Calculated properties

With r2SCAN+rVV10, we obtain for Gd2NiSb4 (gadolinium nickel antimonide) (space group P-4m2) an energy of formation of -0.85 eV per atom.
With r²SCAN, we obtain for intermetallic RhPb (space group P-62m) an energy of formation of -0.16 eV per atom. When RhPb (P6/mmm) is measured, the formation enthalpy is -33 kJ/mol (high-temperature direct synthesis calorimetry).
Calculations on LiAcTiO4 (space group I-4) with HSE yield an energy of formation of -3.11 eV per atom.
Calculations on NiMnV2O6 (nickel manganese vanadium oxide) (space group P1) with r2SCAN+U yield an energy of formation of -2.15 eV per atom.